DFT results

r2SCAN gives V2Zr2Si3 [#12] an average DOS within approximately ±0.2 eV of the Fermi level of 0.534 states/eV per atom.
MS1 gives AlCuAgTi [#216] an average DOS within approximately ±0.2 eV of the Fermi level of 0.444 states/eV per atom and a ⟨v_F⟩ of 4.809 10⁵ m/s.
PBEsol gives Cd3MgSr2 [#8] (on the lattice of Sr2MgAl3) an average DOS within approximately ±0.2 eV of the Fermi level of 0.696 states/eV per atom, a G_H of 15.27 GPa, a Young's modulus E in the Hill approximation of 41.56 GPa, a Voigt-Reuss-Hill Poisson ratio ν_VRH of 0.361, a longitudinal sound velocity v_l (polycrystalline) of 3.509 km s⁻¹ and an aggregate shear-wave velocity V_S of 1.636 km s⁻¹.
r2SCAN+SOC gives SnInTa4C2 [#187] an average DOS within approximately ±0.2 eV of the Fermi level of 0.407 states/eV per atom.
mBEEF gives Mg3LaHf2 [P4/mmm] (remark: doubtful) an average DOS within approximately ±0.2 eV of the Fermi level of 0.988 states/eV per atom.
r2SCAN gives Pt7Zr [#225] (-3% uniaxial strain along [111]) an average DOS within approximately ±0.2 eV of the Fermi level of 0.926 states/eV per atom, a strain energy per atom of 11.62 meV/atom and a uniaxial stress (tension positive) of -7.993 GPa.
PBEsol predicts that Fe3MnN4 [#215] has an average DOS within approximately ±0.2 eV of the Fermi level of 0.956 states/eV per atom, a spin polarisation of the electronic states near the Fermi level of -7.80 % and a largest local spin magnetic moment μ_spin of 0.282 Bohr magnetons.
r2SCAN gives Ag6Pd [#166] an average DOS within approximately ±0.2 eV of the Fermi level of 0.256 states/eV per atom.
HSEsol gives Fe7Co2 [P-3m1] an average DOS within approximately ±0.2 eV of the Fermi level of 0.258 states/eV per atom, a spin polarisation of the electronic states near the Fermi level of -32.33 % and a largest local spin magnetic moment μ_spin of 2.907 Bohr magnetons.
HSE06 gives TiTa4C5 [#166] an average DOS within approximately ±0.2 eV of the Fermi level of 0.237 states/eV per atom.
r2SCAN predicts that Sc4GeTe3 [#221] has an average DOS within approximately ±0.2 eV of the Fermi level of 0.466 states/eV per atom, a G_H of 43.06 GPa, a Young's modulus E in the Hill approximation of 107.7 GPa, an elastic constant C11 of 171.9 GPa, an elastic constant C12 of 22.09 GPa and an elastic constant C44 of 29.20 GPa.
PBEsol predicts that GaNiMg2O6 [#146] (on the lattice of Mg2PtGaO6) (remark: doubtful: the average over energy may be far from the value at the Fermi level itself, and can even change the other way) has an average DOS within approximately ±0.2 eV of the Fermi level of 0.617 states/eV per atom and a spin polarisation of the electronic states near the Fermi level of -74.81 %.
r2SCAN predicts that Co5Cu [#65] (+2.25% biaxial strain in the (100) plane) has an average DOS within approximately ±0.2 eV of the Fermi level of 0.701 states/eV per atom, a spin polarisation of the electronic states near the Fermi level of -62.45 %, a largest local spin magnetic moment μ_spin of 1.998 Bohr magnetons, a strain energy per atom of 7.906 meV/atom and an average of the two in-plane principal stresses (tension taken as positive) of 4.733 GPa.
r2SCAN-L predicts that Sn2PdCu3Ag2 [#6] has an average DOS within approximately ±0.2 eV of the Fermi level of 0.319 states/eV per atom.
revTPSS gives NiPtHf2Si4 [#6] (-1.5% biaxial strain in the (001) plane) an average DOS within approximately ±0.2 eV of the Fermi level of 0.268 states/eV per atom.
HSE06 gives ZnCo2W [#123] (-2.4% biaxial strain in the (001) plane) an average DOS within approximately ±0.2 eV of the Fermi level of 0.414 states/eV per atom and a ⟨v_F⟩ of 6.655 10⁵ m/s.
PBEsol predicts that SrSnS3 [Pm-3m] (at 12 GPa) has an average DOS within approximately ±0.2 eV of the Fermi level of 0.326 states/eV per atom, a G_H of 43.06 GPa, a Young's modulus E in the Hill approximation of 114.8 GPa, an elastic constant C11 of 230.2 GPa, an elastic constant C12 of 56.03 GPa and an elastic constant C44 of 25.74 GPa.
As measured, MgB2 (P6/mmm) has a shear modulus of 115.6 GPa (polycrystal, 295 K, resonant ultrasound spectroscopy) and a Young's modulus of 273.5 GPa (ceramic, resonant ultrasound spectroscopy). vdW-DF3-opt2 gives AlB2-type MgB2 [P6/mmm] an average DOS within approximately ±0.2 eV of the Fermi level of 0.234 states/eV per atom, a ⟨v_F⟩ of 8.365 10⁵ m/s, a G_H of 123.6 GPa, a Young's modulus E in the Hill approximation of 290.7 GPa, an elastic constant C11 of 434.1 GPa and an elastic constant C12 of 60.09 GPa.
HSE12s gives GeSb2Se2Te2 [#166] an average DOS within approximately ±0.2 eV of the Fermi level of 0.448 states/eV per atom.
N12 gives SnPt6Co [#123] (+2% biaxial strain in the (001) plane, other dimensions held) an average DOS within approximately ±0.2 eV of the Fermi level of 1.159 states/eV per atom, a spin polarisation of the electronic states near the Fermi level of -33.76 %, a largest local spin magnetic moment μ_spin of 2.045 Bohr magnetons, a strain energy per atom of 16.66 meV/atom and an average of the two in-plane principal stresses (tension taken as positive) of 8.518 GPa.
optB88-vdW predicts that Ag3Pt2 [#139] has an average DOS within approximately ±0.2 eV of the Fermi level of 0.485 states/eV per atom.
PBEsol predicts that Nb4TiN5 [#12] (at 6 GPa) has an average DOS within approximately ±0.2 eV of the Fermi level of 0.404 states/eV per atom.
WC gives ZnIrCrTi [#216] (-3% uniaxial strain along [001], other dimensions held) an average DOS within approximately ±0.2 eV of the Fermi level of 0.277 states/eV per atom, a ⟨v_F⟩ of 2.232 10⁵ m/s, a spin polarisation of the electronic states near the Fermi level of -69.32 %, a largest local spin magnetic moment μ_spin of 2.577 Bohr magnetons, a MCA energy (positive for easy-axis anisotropy) of -0.084 meV/atom and an E_MCA/V (easy axis positive) of -1.008 MJ/m³.
EV93 gives Cu5W [#38] (-4.5% biaxial strain in the (100) plane) an average DOS within approximately ±0.2 eV of the Fermi level of 0.512 states/eV per atom.
HSE06 predicts that Mo4Cr2Ta3 [#164] (remark: doubtful) has an average DOS within approximately ±0.2 eV of the Fermi level of 0.468 states/eV per atom.
HSE06 gives SnY2C [#194] (-2.4% uniaxial strain along [11-20]) an average DOS within approximately ±0.2 eV of the Fermi level of 0.299 states/eV per atom, a strain energy per atom of 6.150 meV/atom and a uniaxial stress (tension positive) of -3.567 GPa.
HSE06 gives Zn7Hf [#225] an average DOS within approximately ±0.2 eV of the Fermi level of 0.330 states/eV per atom.
r2SCAN gives YHfNi2 [P4/mmm] (on the lattice of YHfIr2) an average DOS within approximately ±0.2 eV of the Fermi level of 0.615 states/eV per atom and a ⟨v_F⟩ of 4.347 10⁵ m/s.
r2SCAN-L predicts that Ru2B3 [#194] has an average DOS within approximately ±0.2 eV of the Fermi level of 0.209 states/eV per atom.
MS0 gives In3BNAs3 [#8] an average DOS within approximately ±0.2 eV of the Fermi level of 0.129 states/eV per atom.
r2SCAN gives Al3Ni2CoRu2 [#160] (+1% uniaxial strain along [1-100]) an average DOS within approximately ±0.2 eV of the Fermi level of 0.559 states/eV per atom, a spin polarisation of the electronic states near the Fermi level of -54.81 %, a largest local spin magnetic moment μ_spin of 2.182 Bohr magnetons, a strain energy per atom of 0.958 meV/atom and a uniaxial stress (tension positive) of 2.460 GPa.
HSE06 predicts that tungsten ditelluride (WTe2) [#186] (on the lattice of PtTe2) (remark: doubtful: the average over energy may be far from the value at the Fermi level itself, and can even change the other way) has an average DOS within approximately ±0.2 eV of the Fermi level of 0.285 states/eV per atom.